Simulation summary

Within r2SCAN, alpha-manganous sulfate is found to have a spin moment of Mn of 4.20 μB. As measured, it has an ordered moment of 4.8 μB (for Mn, 4.2 K, neutron powder diffraction).
Within vdW-DF-cx, Cs2KMnF6 [Fm-3m] is found to have a spin moment of Mn of 3.17 μB.